SnSi₄C₅ (space group R3m), biaxially strained by +1.5% in the (10-10) plane | PET-MAD-S 1.6 (machine-learned potential) | energy relative to the unstrained structure 7.458 meV/atom | mean biaxial stress (tension positive) 6.793 GPa
Nb₂AsP (space group Imm2), -1.5% uniaxial strain parallel to [010] | PBE | calculated energy band gap 0.00 eV
Ni₂Ag₂OF₆ (space group Fd-3m) | PBE+U | formation energy -1.75 eV atom⁻¹
Ga₃NO₃ (space group P6₃/m), biaxially strained by +2.4% in the (10-10) plane | GFN1-xTB (tight binding) | energy relative to the unstrained structure 7.329 meV/atom | mean biaxial stress (tension positive) 3.424 GPa
Sb₄Se₃Te₃, 2D form | PBE | calculated direct gap Eg,dir 0.934 eV
HfVO4 (space group P-4m2) | revTPSS (remark: doubtful: it includes the strain energy of another functional's geometry) | formation energy -2.76 eV atom⁻¹
Mo₄S₃Te₅ (space group Cm), -2.4% uniaxial strain parallel to [010] | r²SCAN+rVV10 | maximum first-shell bond length around tellurium 2.744 Å | average Poisson strain 0.493 %
GeSi₂N₄ (space group Pm), -1% uniaxial strain parallel to [001] | SevenNet-0+D3(BJ) (machine-learned potential) | energy relative to the unstrained structure 0.874 meV/atom | σ_uniaxial (tensile > 0) -2.479 GPa
beta-sodium bisulfate | PBE (remark: doubtful) | hole effective mass mh* harmonically averaged over directions 8.246 m_e
AlInCu₂O₄ (space group P-6m2), pressurized to 6 GPa | PBEsol (remark: doubtful: the differences between the cells may be largely numerical noise or rounding) | hole effective mass mh* harmonically averaged over directions 1.327 m_e
WMoZn₆N₈ (space group Pm), ε_biax = +1.5% in the (010) plane, all other strains zero | r2SCAN | nearest-neighbor distance averaged over all atoms 1.942 Å | shortest W–X distance (X in the first shell) 1.873 Å | maximum first-shell bond length around tungsten 1.891 Å
GeSiC₂ (space group P-4m2), biaxially strained by -0.75% in the (001) plane | PBE | hole effective mass mh* harmonically averaged over directions 0.409 m_e | energy relative to the unstrained structure 1.476 meV/atom | mean biaxial stress (tension positive) -2.859 GPa
PNbS₄ (space group I-4), ε_biax = +2% in the (001) plane, all other strains zero | SevenNet-l3i5 (machine-learned potential) (remark: without LO-TO splitting) | highest phonon wavenumber at q = 0 (without LO–TO splitting) 381 1/cm
Al₄GaPAs₄ (space group R3m), biaxially strained by -1% in the (0001) plane | PBE | unit-cell edge length a 3.981 Å | c 49.47 Å | mass density 3.729 g/cm^3 | nearest-neighbor distance averaged over all atoms 2.438 Å | shortest As–X distance (X in the first shell) 2.452 Å | maximum first-shell bond length around arsenic 2.480 Å
BiHg₂I (space group P3m1) | PBEsol | mean atomic volume 33.7 Å³ per atom
CeRu2Si2 (space group I4/mmm) | LDA | mean atomic volume 16.3 Å³ per atom [observed: volume = 17.15 Å³/atom (diffraction)]
β-cristobalite silica (space group Fd-3m), biaxially strained by +1% in the (111) plane | non-SCC DFTB (tight binding) (remark: without LO-TO splitting) | highest phonon wavenumber at q = 0 (without LO–TO splitting) 1258 1/cm [observed: unstrained SiO2 (rutile (stishovite), P42/mnm): highest zone-centre phonon = 967 cm⁻¹ (Raman scattering)]
Mg3ZnS4 (space group C2/m), -2.4% biaxial strain in the (010) plane | LDA | calculated energy band gap 1.55 eV
CsRbIn2BrCl5 (space group Imm2) | LDA | formation energy -1.57 eV atom⁻¹
zinc-blende indium nitride | GFN1-xTB (tight binding) (remark: without LO-TO splitting) | highest phonon wavenumber at q = 0 (without LO–TO splitting) 425 1/cm [observed: InN (F-43m): highest zone-centre phonon = 457 cm⁻¹ (film, Raman scattering)]
Ni₆CoMn (space group P4/mmm) | PBE | density of states within about 0.2 eV of the Fermi energy 1.140 states/eV per atom | spin polarisation in the vicinity of the Fermi level -64.68 % | Voigt–Reuss–Hill shear modulus 96.04 GPa | E_Hill 246.1 GPa | elastic modulus C11 266.2 GPa | elastic modulus C12 146.8 GPa
AlCoRuTa (space group P4mm) | PBEsol | density of states within about 0.2 eV of the Fermi energy 0.564 states/eV per atom | average vF 2.839 10⁵ m/s
As4P3Cl3 (space group Pc) | PBE+D3(BJ) (remark: without LO-TO splitting) | highest phonon wavenumber at q = 0 (without LO–TO splitting) 445 1/cm
PbZnPdRu (space group P4mm) | PET-MAD-S 1.6 (machine-learned potential) | lowest zone-center optical phonon frequency (negative if imaginary) 80.12 1/cm
KBiSn2O6 (space group P4/mmm) | PET-OMat-S (machine-learned potential) | mean atomic volume 13.8 Å³ per atom
ZrY₂O₅ (space group C2/c), ε_biax = +2.25% in the (001) plane, all other strains zero | PBEsol | calculated direct gap Eg,dir 4.299 eV
TiCu₂Ag (space group F-43m) | LDA | calculated energy band gap 0.00 eV
Al₃P₂As (space group P3m1) | r2SCAN | static εr 9.7
In₂SeS, 2D form | HSE06@PBE (remark: doubtful) | conduction band minimum below the vacuum level 4.22 eV
germanium dioxide (space group P6₄22), at the lattice parameters of TiO₂ | MACE-MPA-0 (machine-learned potential) | lowest zone-center optical phonon frequency (negative if imaginary) 70.89 1/cm
chromium arsenate (space group Cmcm) | PBEsol (remark: not the ground state) | net spin moment 0.50 μB/atom
wurtzite ZnS (space group P63mc) | PBE | static εr 9.2 [observed: ZnS (phase not stated): static permittivity = 8.7]